Calculated properties

rhombohedral CdSiCl6 (R-3, No. 148) by DFT-r2SCAN -> calculated smallest direct gap 3.019 eV
orthorhombic diarsenic trisulfide (As2S3) (Pnma, No. 62) by PBE0 -> calculated smallest direct gap 2.616 eV [lab value: As2S3 (phase not stated): smallest direct gap 2.9 eV (single crystal, optical absorption and reflectivity)]
tetragonal Ag2ZnSiTe4 (I-42m, No. 121) by DFT-PBEsol (remark: doubtful: the gap is so narrow that the bands may be crossed or inverted) -> calculated smallest direct gap 0.070 eV
tetragonal CdTiN2 (I-42d, No. 122), lattice parameters set to ZnTiN2 values by DFT (LDA) -> calculated smallest direct gap 2.674 eV
monoclinic CHN5O3 (Cc, No. 9) by vdW-DF2 -> calculated smallest direct gap 2.996 eV
LiS (P63/mmc) by DFT (LDA) -> calculated smallest direct gap 0.976 eV
hexagonal La3CuZrS7 (P63, No. 173), (10-10) in-plane biaxial strain of -2.4% by optPBE-vdW -> calculated smallest direct gap 1.956 eV
trigonal KTlZn2As2 (P-3m1, No. 164) by SCAN -> calculated smallest direct gap 0.791 eV
rhombohedral Cd5Se4Te (R3m, No. 160), (11-20) in-plane biaxial strain of +1% by MS2 -> calculated smallest direct gap 0.223 eV [lab value: CdSe0.8Te0.2 (alloy, P63mc): band gap 1.56 eV (film, optical absorption)]
tetragonal silver gallium diselenide (AgGaSe2) (P42/m, No. 84), lattice parameters set to AuGaSe2 values by M06-SX -> calculated smallest direct gap 3.882 eV, median energy of the optical transitions 7.143 eV [lab value: unstrained AgGaSe2 (I-42d): band gap 1.7 eV (optical absorption edge)]
orthorhombic Mg5BeNiSe8 (Immm, No. 71) by evGW@r²SCAN -> calculated smallest direct gap 1.910 eV
trigonal Zr3S2Se2Te2 (P-3m1, No. 164), (0001) in-plane biaxial strain of +1% by r²SCAN+D3(BJ) (remark: doubtful: the gap is so narrow that the bands may be crossed or inverted) -> calculated smallest direct gap 0.545 eV
CsRbSn2O3 (R-3m) by r²SCANh -> calculated smallest direct gap 1.915 eV
2H-tungsten telluride, uniaxially strained by +0.75% along [11-20] by r²SCAN+rVV10 -> calculated smallest direct gap 1.030 eV
monoclinic Pb3GeO8 (P2, No. 3), (001) in-plane biaxial strain of -4.5% by DFT-HSE06 -> calculated smallest direct gap 0.776 eV
monoclinic Ge2H4O2SSe (Pc, No. 7), external pressure of 3 GPa by HSE06+D3 -> calculated smallest direct gap 3.854 eV, hole mass (harmonic mean over directions) 0.989 m_e
tetragonal NaCu2VS4 (P-42m, No. 111), uniaxially strained by -1.2% along [110] by DFT (LDA) -> calculated smallest direct gap 1.045 eV
C12H4F4Br2O2 (P-1) by rVV10 -> calculated smallest direct gap 1.191 eV
Mg3Hg3Se2Te4 (P3m1) by DFT-HSE06 -> calculated smallest direct gap 0.755 eV
orthorhombic SrHgF4 (Cmcm, No. 63) by DFT-HSE06 -> calculated smallest direct gap 3.418 eV
In4AsSb3 (I-42m) by DFT-HSE06 -> calculated smallest direct gap 0.258 eV
trigonal NaLiZnS2 (P3m1, No. 156), lattice parameters set to NaLiZnSe2 values by DFT-r2SCAN -> calculated smallest direct gap 2.047 eV [lab value: unstrained NaLiZnS2 (alloy, P-3m1): band gap 3.41 eV (UV-Vis transmission)]
Mg4CdHgSn2Se8 (Pm), on the lattice of Mg4CdHgZn2Se8 by DFT-HSE06 (remark: doubtful: a control may not isolate what it is meant to, or may not be quite as described) -> calculated smallest direct gap 0.773 eV
rhombohedral Al5PSb4 (R3m, No. 160), (0001) in-plane biaxial strain of +0.5% by DFT-HSE06 -> calculated smallest direct gap 0.919 eV, hole mass (harmonic mean over directions) 0.224 m_e, energy relative to the unstrained cell 0.538 meV/atom, mean in-plane stress, positive in tension 0.647 GPa